[MS2] orthorhombic NbNi3 (Pmmn): average volume per atom = 12 Å^3/atom; vs measured: volume 12.32 Å³/atom (diffraction)